Simulation summary

TiNb2Al9 (Fmmm), at 7.5 GPa by optPBE-vdW -> atomic volume 15.2 A^3/atom
Ta₃Ga (P4/mmm) by HSE06 -> theoretical bandgap 0.00 eV
Rb₂KTlCl₄ (P2/m) by PBEsol -> static dielectric constant ε0 8.1
Cd3Mn3Se4Te2 (P3m1) by PBEsol (remark: not the ground state) -> DOS within ~0.4 eV of EF 0.307 states/eV per atom, spin polarization near EF -73.25 %, highest spin moment of any atom 4.351 μ_B
SrCu5 (F-43m), on the lattice of SrAu5 by r2SCAN (remark: without LO-TO splitting) -> highest optical phonon frequency at Γ 114 1/cm
In₃B₂NAs₄ (R3m) by optB86b-vdW (remark: doubtful: it includes the strain energy of another functional's geometry) -> heat of formation 0.24 eV/atom
Kr (krypton) (P6₃/mmc), pressure: 2 GPa by r2SCAN+D3(BJ) -> frequency of the lowest Γ-point optical mode (negative values denote imaginary frequencies) 41.73 1/cm
Ga₂S₃ (gallium(III) sulfide) (Imm2), -0.5% equibiaxial strain in (001) by evGW0@r2SCAN -> theoretical smallest direct gap 3.371 eV; vs observed: unstrained Ga2S3 (monoclinic, Cc): band gap = 3.05 eV (single crystal, 300 K, thermoreflectance)
HfW2NbSi4 (Pm) by r2SCAN -> DOS within ~0.2 eV of EF 0.374 states/eV per atom
ZrVNb2N4 (P3m1) by r2SCAN -> heat of formation -1.36 eV/atom
CsSnSb (R3m) by PBEsol (remark: doubtful: the gap is so narrow that the bands may be inverted) -> electron effective mass 0.12 mₑ
Ca₃SnS₄ (P4/mmm), pressure: 6 GPa by PBEsol -> atomic volume 20.9 A^3/atom
HfHgCu₄ (F-43m) by WC -> Voigt–Reuss–Hill shear modulus 90.61 GPa, Young's modulus (Voigt–Reuss–Hill average) 233.9 GPa, C11 286.1 GPa, C12 136.5 GPa, C44 103.0 GPa, Hill-averaged Poisson ratio 0.291
LiHSe (Amm2) by LDA+SOC -> theoretical smallest direct gap 2.016 eV
TiVNb2O8 (Immm) by PBEsol -> atomic volume 10.9 A^3/atom
Nb₂Ag (I4/mmm) by HSE06 -> atomic volume 17.7 A^3/atom